First-principles data

DFT (LDA) gives the v$_\text{B}^{0}$ defect (site 1 of 2) in B1 N1 (#187) (48 atoms/cell) a calculated widest gap in the density of states around E$_{F}$ of 2.879 eV and a calculated energy of the lowest unoccupied state relative to the highest occupied state of 0.000 eV. Experimentally, undoped B1 N1 (P-6m2) has an optical gap of 6.04 eV (deep-UV cryogenic micro-photoluminescence of the exciton). SevenNet-l3i5 (machine-learned potential) predicts that a (010)-oriented surface of ordered GaAs$_{0.75}$Sb$_{0.25}$ (#8) (film 10.2 angstroms in thickness) has a surface energy of 0.45 J m⁻². DFT-PBE gives ordered Rb$_{0.5}$K$_{0.5}$H (#166) an elastic stiffness c33 of 25.09 GPa, an elastic stiffness c44 of 10.18 GPa, a Poisson's ratio ν$_{H}$ in the Hill approximation of 0.202, a polycrystalline P-wave velocity of 3.495 km/s, a transverse elastic wave velocity in the polycrystal of 2.135 km/s and a Debye temperature derived from elastic moduli of 239.9 K. DFT-r2SCAN gives a (100)-oriented surface of Ge2 Pd1 Pt1 (#31) (film 5.5 angstroms in thickness) a work function φ of 4.64 eV.